First-principles data

In experiments on LiBr (Fm-3m), the volume is 20.81 Å³/atom (diffraction).
Task: estimate the GGA-PBEsol result for rock-salt LiBr [Fm-3m].
Answer: volume 20 A^3/atom